First-principles data

Task: estimate the LDA result for M-YTaO₄ (C2/c) (remark: doubtful: it includes the strain energy of another functional's geometry).
Answer: formation enthalpy -3.7 eV per atom
Experimentally, it has a formation enthalpy of -2067 kJ/mol (powder, 298 K, oxide melt solution calorimetry).

Q: What does PET-OMat-S (machine-learned potential) give for Al1 C2 V1 (R3m)?
A: The formation enthalpy is 0.1 eV per atom.

Q: What does TPSS give for Cu1 Pd1 Sn8 (C222) (remark: doubtful: it includes the strain energy of another functional's geometry)?
A: The formation enthalpy is -0.2 eV per atom.

Q: What does PBE give for Ag2 Co1 Sn1 (Pmm2)?
A: The formation enthalpy is 0.2 eV per atom.

Q: What does LDA give for Cu1 Ga1 S2 (P3m1) (remark: doubtful: it includes the strain energy of another functional's geometry)?
A: The formation enthalpy is -0.6 eV per atom.

Q: What does PBE give for SnPb3C2Ge2 (P3m1)?
A: The formation enthalpy is 0.8 eV per atom.

Q: What does PBE+D3(BJ) give for O2 Sb1 Tl1 (P4mm)?
A: The formation enthalpy is -1.1 eV per atom.

Q: What does PW91 give for Pb3Sn2S4Se (Cm) (remark: doubtful: it includes the strain energy of another functional's geometry)?
A: The formation enthalpy is -0.5 eV per atom.

Q: What does PBE+D3(BJ) give for Bi2 Sb2 Se1 Te5 (Cm)?
A: The formation enthalpy is -0.2 eV per atom.

Q: What does PBEsol give for Al1 Ga1 Lu2 O6 (P6̄m2) (remark: doubtful: it includes the strain energy of another functional's geometry)?
A: The formation enthalpy is -3.2 eV per atom.

Q: What does PBEsol give for Au1 Co2 In2 (P3m1)?
A: The formation enthalpy is 0.1 eV per atom.

Task: estimate the PBEsol result for S2 Se2 Te1 Zn5 (Imm2).
Answer: formation enthalpy -0.6 eV per atom

Q: What does PET-OMAD-S (machine-learned potential) give for Ge1 Sb1 Sr1 (R3)?
A: The formation enthalpy is -0.5 eV per atom.

Task: estimate the PBE result for Al4 As3 (R3̄m).
Answer: formation enthalpy -0.2 eV per atom

Task: estimate the r2SCAN+rVV10 result for SnZrS2Se2 (P3m1) (remark: doubtful: it includes the strain energy of another functional's geometry).
Answer: formation enthalpy -1.1 eV per atom

Q: What does PET-OMAD-S (machine-learned potential) give for Be2 Cd4 Se3 Te3 (P3m1)?
A: The formation enthalpy is -0.4 eV per atom.

Q: What does PBE give for Hf1 Nb2 Si4 Zr1 (Pmmm) (remark: doubtful: it includes the strain energy of another functional's geometry)?
A: The formation enthalpy is -0.4 eV per atom.

Task: estimate the SevenNet-l3i5 (machine-learned potential) result for Ag6 Lu1 Y1 (R3̄m).
Answer: formation enthalpy -0.2 eV per atom

Task: estimate the PBEsol result for Cs2FBr (P4/mbm).
Answer: formation enthalpy -2.2 eV per atom

Q: What does MACE-MPA-0 (machine-learned potential) give for Mn2 Ni4 Pd1 Pt1 (Pmmm)?
A: The formation enthalpy is -0.2 eV per atom.

Q: What does PBE give for MoFe2Al (Fm-3m) (remark: not the ground state)?
A: The formation enthalpy is -0.2 eV per atom.

Task: estimate the PBE result for Co1 Ru1 (Cmmm).
Answer: formation enthalpy 0.4 eV per atom

Task: estimate the RPBE result for Nb4AlTe8 (F-43m) (remark: doubtful: it includes the strain energy of another functional's geometry).
Answer: formation enthalpy -0.4 eV per atom

Task: estimate the LDA result for Mg3 S2 Te1 (P3m1).
Answer: formation enthalpy -1.2 eV per atom

Task: estimate the rSCAN result for Pb4 S3 Te1 (Cc) (42% unlike-species pairs, P1 ordering) (remark: doubtful: it includes the strain energy of another functional's geometry).
Answer: formation enthalpy -0.6 eV per atom

Task: estimate the r²SCAN result for Hf3 N4 Zr1 (Cmmm) (remark: doubtful: it includes the strain energy of another functional's geometry).
Answer: formation enthalpy -2.0 eV per atom

Task: estimate the MACE-MPA-0 (machine-learned potential) result for Al1 Ga1 N1 P1 (Pmc2₁).
Answer: formation enthalpy -0.6 eV per atom

Q: What does PET-OMAD-S (machine-learned potential) give for Ag5 Cd1 Ge2 (Pmm2)?
A: The formation enthalpy is 0.1 eV per atom.

Task: estimate the WC result for Hf1 N3 Nb1 Ti1 (P3m1).
Answer: formation enthalpy -1.9 eV per atom

Task: estimate the LDA result for ScGe2SbTe5 (P3m1).
Answer: formation enthalpy -0.4 eV per atom

Task: estimate the PBEsol result for Nb1 Ni1 Si2 (Pmm2).
Answer: formation enthalpy -0.4 eV per atom

Q: What does RPBE give for Pt2Cu (I4/mmm) (remark: doubtful: it includes the strain energy of another functional's geometry)?
A: The formation enthalpy is -0.1 eV per atom.